PBE predicts that In3P2Sb [Imm2] has an E_f of -0.17 eV/atom. PET-OMat-S (machine-learned potential) predicts that CoNi4Si10 [Immm] has an E_f of -0.39 eV/atom. MACE-MPA-0 (machine-learned potential) gives Pt3Co5Si8 [Cm] an E_f of -0.60 eV/atom. LDA predicts that cubic RbPbBr3 has an E_f of -1.48 eV/atom. PBE predicts that Ga4P3As [Amm2] (remark: doubtful: it includes the strain energy of another functional's geometry) has an E_f of -0.37 eV/atom. LDA predicts that Zr3TiO8 [Pmm2] (remark: doubtful: it includes the strain energy of another functional's geometry) has an E_f of -3.65 eV/atom. SevenNet-l3i5 (machine-learned potential) predicts that La2ScAlO6 [P4/mmm] has an E_f of -3.31 eV/atom. MACE-MPA-0 (machine-learned potential) predicts that LiNbO3 [Amm2] has an E_f of -2.55 eV/atom. In the lab, LiNbO3 (rhombohedral, R3c) shows a formation enthalpy of -1342 kJ/mol (powder, 298 K, oxide melt solution calorimetry with thermochemical cycle). PET-OMat-S (machine-learned potential) predicts that ZrPd6Ge3Si3 [P-6m2] has an E_f of -0.38 eV/atom. r2SCAN+D4 predicts that Sb2AlP2As [P3m1] has an E_f of -0.04 eV/atom. LDA predicts that LaYO3 [P3m1] has an E_f of -3.81 eV/atom. PBEsol predicts that La2TiMnO6 [P4/mmm] (remark: doubtful: it includes the strain energy of another functional's geometry) has an E_f of -2.98 eV/atom.